Calculated properties

cinnabar-type mercury selenide, +1.5% biaxial strain in the (10-10) plane / DFT (PBEsol) / unit cell dimension c 9.835 Å / volumetric mass density 9.000 g/cm3 / average nearest-neighbor distance 2.547 Å / smallest first-neighbour distance of mercury 2.545 Å / distance from mercury to the furthest atom in its first coordination sphere 2.556 Å; vs expt.: unstrained HgSe (tiemannite, F-43m): density 8.3 g/cm³
YSeH (P-6m2), -2.4% uniaxial strain along [11-20] / DFT (PBEsol) / unit cell dimension c 3.860 Å / volumetric mass density 5.951 g/cm3 / average nearest-neighbor distance 2.400 Å / smallest first-neighbour distance of hydrogen 2.158 Å / distance from hydrogen to the furthest atom in its first coordination sphere 2.189 Å / average transverse strain 0.494 %; vs expt.: unstrained YSeH (P-6m2): c = 3.888 Å
ordered Cd0.5Zn0.5Se0.5Te0.5 (P3m1), +1.5% biaxial strain in the (10-10) plane / DFT (PBE) / unit cell dimension c 7.257 Å / volumetric mass density 5.327 g/cm3 / average nearest-neighbor distance 2.594 Å / smallest first-neighbour distance of tellurium 2.674 Å / distance from tellurium to the furthest atom in its first coordination sphere 2.877 Å / out-of-plane strain normal to (10-10) -1.262 %
Sn4PbTe5 (I4/mmm), +2% biaxial strain in the (100) plane / r2SCAN meta-GGA / unit cell dimension c 32.66 Å / volumetric mass density 6.482 g/cm3 / average nearest-neighbor distance 3.214 Å / smallest first-neighbour distance of tellurium 3.208 Å / distance from tellurium to the furthest atom in its first coordination sphere 3.327 Å / out-of-plane strain normal to (100) -1.206 %
Al2Sc4YN7 (I4mm), -1.6% biaxial strain in the (100) plane / DFT (PBE) / unit cell dimension c 30.67 Å / volumetric mass density 4.493 g/cm3 / average nearest-neighbor distance 2.095 Å / smallest first-neighbour distance of nitrogen 2.002 Å / distance from nitrogen to the furthest atom in its first coordination sphere 2.403 Å / out-of-plane strain normal to (100) 0.826 %
Nb2Ru3Co3 (P-4m2), +1% uniaxial strain along [100] / DFT (PBEsol) / unit cell dimension c 7.384 Å / volumetric mass density 10.64 g/cm3 / average nearest-neighbor distance 2.606 Å / smallest first-neighbour distance of niobium 2.589 Å / distance from niobium to the furthest atom in its first coordination sphere 2.676 Å / average transverse strain -0.372 %
Li2PNbS6 (R3), +1% uniaxial strain along [1-100] / PBE+D3(BJ) / unit cell dimension c 17.84 Å / volumetric mass density 2.802 g/cm3 / average nearest-neighbor distance 2.173 Å / smallest first-neighbour distance of lithium 2.396 Å / distance from lithium to the furthest atom in its first coordination sphere 2.435 Å / average transverse strain -0.247 %
Be2Cr (P63/mmc), -2.4% biaxial strain in the (10-10) plane / DFT (PBE) (remark: doubtful) / unit cell dimension c 6.741 Å / volumetric mass density 4.556 g/cm3 / average nearest-neighbor distance 2.164 Å / smallest first-neighbour distance of chromium 2.411 Å / distance from chromium to the furthest atom in its first coordination sphere 2.627 Å / out-of-plane strain normal to (10-10) 0.992 %; vs expt.: unstrained Be2Cr (C14, P63/mmc): a = 4.26, c = 6.96 Å; unstrained Be2Cr (P63/mmc): density 4.245 g/cm³ (X-ray density)
Ge3STe2 (I4/mmm) / DFT (PBEsol) (remark: doubtful) / unit cell dimension c 17.13 Å
PbFCl-type lanthanum oxychloride, +3% biaxial strain in the (100) plane / DFT (PBE) / unit cell dimension c 7.195 Å / volumetric mass density 5.103 g/cm3 / average nearest-neighbor distance 2.660 Å / smallest first-neighbour distance of oxygen 2.363 Å / distance from oxygen to the furthest atom in its first coordination sphere 2.451 Å / out-of-plane strain normal to (100) -1.974 %; vs expt.: unstrained LaOCl (P4/nmm): a = 4.119, c = 6.883 Å; unstrained LaOCl (PbFCl type, P4/nmm): density 5.41 g/cm³ (X-ray density from lattice constants, X-ray diffraction)
ZnCaPI (R3m) / DFT (PBE) (remark: doubtful) / unit cell dimension c 23.52 Å
PbNiCu2S4 (I-4), +1.6% uniaxial strain along [001] / DFT (PBEsol) (remark: doubtful) / unit cell dimension c 10.57 Å